First-principles data

DFT-PBE predicts that the (11-20) surface of CoAuIn2Al2 (R-3m) (film thickness 8.4 Å) has a mean distance to the nearest neighbour of 2.505 Å, a distance between the film's outermost nuclei of 6.509 Å and a shortest distance between two atoms of 2.356 Å.
DFT-PBE predicts that a neutral vacancy on the La sublattice in C15 LaIr2 (in the iridium-rich limit, using a cell of 24 atoms) has a formation energy of 1.03 eV.
PBE0@PBE predicts that the (11-20) surface of InBPSb (P3m1) (film thickness 5.8 Å) has an electron affinity of 4.17 eV.
DFT-PBEsol predicts that WMoC (P3m1) has a formation energy of -0.09 eV/atom.
PET-OMat-S+D3(BJ) (machine-learned potential) gives cubic sodium thiophosphate a volume of 20.1 Å³/atom. Measurements on Na3PS4 (P-421c) find a volume of 21.44 Å³/atom (300 K, diffraction).
DFT-r2SCAN gives KFeSe2 (C2/c) a computed widest gap near the Fermi level of 1.094 eV and a computed gap between filled and empty levels of 1.094 eV.
PBE+D3(BJ) gives a sheet of GaS (R3m) (4 layers) a mean distance to the nearest neighbour of 2.355 Å, a height between the outermost atoms of 27.69 Å and a mean spacing of the layers of 7.677 Å.
PBE+D3(BJ) predicts that a two-dimensional structure of BiSbSeTe2 (R3m) (1L) has a cleavage energy of 0.47 J/m2.
HSE06@PBE predicts that the (100) surface of In2AlAs3 (I-4m2) (4.2 Å film) has an ionization energy of 5.56 eV.
DFT (LDA) gives the (100) surface of titanium dioxide-II (Pbcn) (film thickness 9.0 Å) a surface energy of 1.60 J/m2. Measurements on TiO2 (rutile, P42/mnm) find a mean surface energy of 2.2 J/m² (calorimetry).
revPBE predicts that ordered Sc0.8In0.2N (R-3m) has a computed band gap of 0.48 eV.
WC gives the (010) surface of Ge2BiSbTe5 (Cm) (film thickness 12.1 Å) (remark: doubtful: it includes the strain energy of another functional's geometry) a surface energy of 0.26 J/m2.
DFT-r2SCAN gives Sr2Mg3InAg2 (I4mm) (remark: doubtful: it includes the strain energy of another functional's geometry) a formation energy of -0.12 eV/atom.
DFT-PBE gives the (100) surface of CoPdGe2 (Pmn21) (film thickness 8.5 Å) a work function of 4.43 eV.
DFT (LDA) gives a (11-20) surface slab of arsenic (t ≈ 10 Å, outermost As atoms replaced with P) (remark: doubtful) a work function of 5.17 eV.
DFT-PBEsol gives neutral interstitial H in ScAlCO (P63mc) (cell size N_atoms = 32) a largest shift of a host atom of 0.116 Å.
EAM (force field) gives Co4AlFe3 (Im-3m) a volume of 11.7 Å³/atom.
PW91 predicts that the (100) surface of Cs2Se3 (Cmc21) (film thickness 16.2 Å) has an electron affinity of 3.58 eV.
DFT-PBEsol gives a two-dimensional structure of Bi3Sb3Se3Te2S4 (remark: doubtful: the cell and its end members may not have kept one structure) an energy of mixing from BiSbSeTe2 and BiSbSeS2 as such sheets of 2.912 meV/atom.
DFT-PBE predicts that Au4In7Bi (Amm2) has a density of states within about 0.4 eV of the Fermi level of 0.350 states/eV per atom.
rev-vdW-DF2 predicts that the (110) surface of WGeSi (I4mm) (film thickness 4.6 Å) has a surface energy of 2.06 J/m2.
PET-OMAD-S (machine-learned potential) predicts that a neutral Ge vacancy (site 2 of 3) in Si2CGe (P3m1) (36-atom cell, from the pure elements) has a formation energy of -1.40 eV.
DFT-PBE predicts that SnGe2N4 (Cc) has a lattice constant a of 7.004 Å, a lattice constant b of 10.16 Å and a lattice constant c of 6.123 Å.
PBE+D3(BJ) predicts that a two-dimensional structure of 3R-molybdenum disulphide (3 ML) has a mean distance to the nearest neighbour of 2.400 Å, a height between the outermost atoms of 15.16 Å and a mean spacing of the layers of 6.014 Å.